1. tetragonal InGa<sub>2</sub>Al<sub>3</sub>P<sub>6</sub> in #115, at 1.5 GPa: PBEsol (remark: without LO-TO splitting) highest zone-center phonon 464 cm⁻¹
2. B20 PdGa, on the lattice of PdAl: HSE06 density of states within about 0.2 eV of the Fermi level 0.204 states/eV per atom
3. triclinic KB<sub>3</sub>S<sub>5</sub> in #1: PBEsol shear modulus (Hill average) 9.89 GPa, Young's modulus (Hill average) 25.94 GPa, Poisson's ratio (Hill average) 0.311, longitudinal speed of sound in a polycrystal 4.145 km/s, transverse speed of sound in a polycrystal 2.172 km/s
4. hexagonal KIrO<sub>2</sub> in #194: PBEsol hole mass (harmonic mean over directions) 2.464 m_e, shear modulus (Hill average) 76.83 GPa, Young's modulus (Hill average) 192.6 GPa, elastic constant C11 313.9 GPa, elastic constant C12 91.82 GPa
5. monoclinic Na<sub>3</sub>EuBi<sub>2</sub>S<sub>6</sub> in #12: r2SCAN volume 24 Å³ per atom
6. orthorhombic ZrTiNb<sub>2</sub>N<sub>4</sub> in #25: r2SCAN electron-phonon coupling constant λ 0.424, electrons' mean free path at 300 K 5.646 nm
7. trigonal Al<sub>3</sub>N<sub>2</sub>As in #156: PBEsol lowest optical phonon at the zone centre (negative if imaginary) 85.51 cm⁻¹
8. BP in P-6m2, -3% uniaxial strain along [1-100]: GFN1-xTB (tight binding) (remark: without LO-TO splitting) highest zone-center phonon 975 cm⁻¹; vs experiment: unstrained BP (zinc blende, F-43m): highest zone-centre phonon = 794 cm⁻¹ (300 K, Raman scattering)
9. tetragonal NbRh<sub>3</sub>Al<sub>2</sub> in #123, on the lattice of NbRh3Ga2: PBEsol density of states within about 0.2 eV of the Fermi level 0.341 states/eV per atom
10. tetragonal BeCdSnSiP<sub>4</sub> in #82: HSE06 calculated smallest direct gap 2.114 eV
11. tetragonal Pd<sub>5</sub>Co in #123: PBEsol (remark: not the ground state) elastic constant C33 267.4 GPa, elastic constant C44 98.09 GPa, highest zone-centre vibration of the computed cell 252.6 cm⁻¹, largest spin moment on one atom 2.068 μB, Poisson's ratio (Hill average) 0.340, longitudinal speed of sound in a polycrystal 5.105 km/s
12. tetragonal Pb<sub>4</sub>SeTe<sub>3</sub> in #123, -1.5% biaxial strain in the (110) plane: GFN1-xTB (tight binding) energy relative to the unstrained cell 12.52 meV/atom, mean in-plane stress, positive in tension -4.780 GPa
13. monoclinic Ag<sub>2</sub>B<sub>2</sub>SeTe<sub>3</sub> in #5, +1.5% biaxial strain in the (001) plane: PBEsol (remark: doubtful) mean electronic relative permittivity 11.44, long-wavelength refractive index (mean over directions) 3.382
14. orthorhombic Ba<sub>2</sub>SrO<sub>3</sub> in #71: HSE06 formation energy -2.7 eV per atom
15. rhombohedral Sr<sub>2</sub>AgO<sub>2</sub>Br in #166: SevenNet-l3i5 (machine-learned potential) volume 24 Å³ per atom
16. hexagonal W<sub>2</sub>AlC in #194, on the lattice of Ti2AlC: r2SCAN density of states within about 0.2 eV of the Fermi level 0.595 states/eV per atom
17. tetragonal In<sub>4</sub>GaAl<sub>3</sub>Sb<sub>8</sub> in #115: PET-OMat-S (machine-learned potential) bulk modulus 42 GPa
18. Cu4Si in I4/m: OFR2 formation energy 0.0 eV per atom
19. orthorhombic InGa<sub>3</sub>PSb<sub>3</sub> in #25: PBEsol volume 28 Å³ per atom
20. rhombohedral Nb<sub>2</sub>AlC in #160: HSE06 formation energy -0.7 eV per atom
21. rhombohedral CuPtO<sub>3</sub> in #148: PBEsol+DMFT largest lasting moment of a d shell in the paramagnet 0.926 μB, largest instantaneous moment of a d shell 0.979 μB
22. orthorhombic KInO<sub>2</sub> in #33: MACE-MPA-0+D3(BJ) (machine-learned potential) volume 18 Å³ per atom
23. monoclinic InGa<sub>2</sub>AlN<sub>2</sub>As<sub>2</sub> in #6, at 2 GPa: PBEsol volume 17 Å³ per atom
24. rhombohedral TiW<sub>2</sub>Nb<sub>3</sub>C<sub>3</sub> in #146: PBEsol formation energy -0.5 eV per atom
25. 3R-NbS2 in R3m, +4.5% shear strain between [11-20] and [0001]: r2SCAN+D3(BJ) lowest optical phonon at the zone centre (negative if imaginary) 216.9 cm⁻¹
26. monoclinic LaNbO<sub>4</sub> in #13: HSE06+BSE (remark: doubtful) binding energy of the lowest direct exciton 1.077 eV, refractive index at 589 nm with excitons 2.173; vs experiment: LaNbO4 (C2/c): refractive index = 2.105 (at 589 nm, middle principal value)
27. tetragonal TiCu<sub>2</sub>Ni<sub>2</sub> in #139: PBEsol density of states within about 0.2 eV of the Fermi level 0.874 states/eV per atom, spin polarisation near the Fermi level 8.82 %, largest spin moment on one atom 0.104 μB
28. rhombohedral MnPtBr<sub>6</sub> in #148: PBEsol magnetic moment 0.0 μB per atom
29. trigonal TiZrV<sub>2</sub>N<sub>4</sub> in #156: BEEF-vdW calculated band gap 0.0 eV
30. rhombohedral YInCO in #166: PBEsol bulk modulus 137 GPa
31. hcp Ca: mBEEF density of states within about 0.4 eV of the Fermi level 1.222 states/eV per atom
32. orthorhombic Nb<sub>2</sub>W<sub>2</sub>C<sub>3</sub> in #44: PET-OMat-S (machine-learned potential) shear modulus (Hill average) 164.4 GPa, Young's modulus (Hill average) 412.9 GPa, Poisson's ratio (Hill average) 0.256, longitudinal speed of sound in a polycrystal 6.585 km/s, transverse speed of sound in a polycrystal 3.772 km/s, elastic Debye temperature 543.4 K